Computed values

[PET-MAD-S 1.6 (machine-learned potential)] AgCu2Cl4 (space group P-42m, tetragonal) (remark: without LO-TO splitting): highest Γ-point phonon frequency = 264 cm^-1
[r2SCAN] Cs2HI (space group P4/mbm, tetragonal), -0.5% biaxial strain in the (001) plane (remark: without LO-TO splitting): highest Γ-point phonon frequency = 608 cm^-1
[PBEsol] Sc2BiSe (space group Pmmn, orthorhombic) (remark: without LO-TO splitting): highest Γ-point phonon frequency = 243 cm^-1
[PBEsol+D3] H5PCl2 (space group Imm2, orthorhombic) (remark: without LO-TO splitting): highest Γ-point phonon frequency = 2245 cm^-1
[EAM (force field)] MoCo4Pt (space group F-43m, cubic) (remark: without LO-TO splitting): highest Γ-point phonon frequency = 446 cm^-1
[PBEsol] B2NSb, sheet (remark: without LO-TO splitting): highest Γ-point phonon frequency = 1131 cm^-1
[PET-MAD-S 1.6 (machine-learned potential)] HgZn3Se4 (space group I-42m, tetragonal) (remark: without LO-TO splitting): highest Γ-point phonon frequency = 223 cm^-1
[PET-MAD-S 1.6 (machine-learned potential)] Pb2GeF8 (space group C2/m, monoclinic) (remark: without LO-TO splitting): highest Γ-point phonon frequency = 641 cm^-1
[PET-OMat-S (machine-learned potential)] Cs2TiBr4I2 (space group Immm) (remark: without LO-TO splitting): highest Γ-point phonon frequency = 246 cm^-1
[rVV10] C28H22O2S4 (space group P21/c) (remark: without LO-TO splitting): highest Γ-point phonon frequency = 3158 cm^-1
[PBEsol] Heusler MnNi2Sb (space group Fm-3m, cubic) (remark: without LO-TO splitting): highest Γ-point phonon frequency = 204 cm^-1
[PBEsol+D3(BJ)] KGaPbS4 (space group I-4, tetragonal) (remark: without LO-TO splitting): highest Γ-point phonon frequency = 347 cm^-1
[HSE06+D3(BJ)] C7H10NO5P (space group P-1), at 2 GPa (remark: without LO-TO splitting): highest Γ-point phonon frequency = 3289 cm^-1
[PET-MAD-S 1.6 (machine-learned potential)] Pb2BeCd3Se6 (space group P3m1, trigonal) (remark: without LO-TO splitting): highest Γ-point phonon frequency = 469 cm^-1
[PET-OMat-S (machine-learned potential)] Hf3Te2Se (space group R32, rhombohedral) (remark: without LO-TO splitting): highest Γ-point phonon frequency = 197 cm^-1
[r2SCAN] Mg2FeH6 (space group Fm-3m, cubic), +2.25% shear strain between [110] and [001] (remark: without LO-TO splitting): highest Γ-point phonon frequency = 1983 cm^-1; vs experiment: unstrained Mg2FeH6 (Fm-3m): highest zone-centre phonon 1873 cm⁻¹ (Raman and inelastic neutron scattering)
[PET-OMat-S (machine-learned potential)] HgIrLi2 (space group I4/mmm) (remark: without LO-TO splitting): highest Γ-point phonon frequency = 408 cm^-1
[vdW-DF] CS2 (space group P42/mnm, tetragonal) (remark: without LO-TO splitting): highest Γ-point phonon frequency = 1483 cm^-1; vs experiment: CS2 (Cmce): highest zone-centre phonon 1530 cm⁻¹ (ATR infrared)
[PBEsol] Ag2AuGaF6 (space group C2/m, monoclinic) (remark: without LO-TO splitting): highest Γ-point phonon frequency = 560 cm^-1
[PBEsol] half-Heusler HfPtPb (remark: without LO-TO splitting): highest Γ-point phonon frequency = 154 cm^-1
[SevenNet-0 (machine-learned potential)] Zn2SnSiO6 (space group R3, rhombohedral) (remark: without LO-TO splitting): highest Γ-point phonon frequency = 737 cm^-1
[PBEsol] Cs3Cl2Br (space group P-6m2, hexagonal), -0.8% uniaxial strain along [0001] (remark: without LO-TO splitting): highest Γ-point phonon frequency = 144 cm^-1
[PET-OMat-S (machine-learned potential)] TiRuAs (space group P-62m, hexagonal) (remark: without LO-TO splitting): highest Γ-point phonon frequency = 287 cm^-1
[HISS] Ba3BiAs4 (space group Immm, orthorhombic) (remark: without LO-TO splitting): highest Γ-point phonon frequency = 255 cm^-1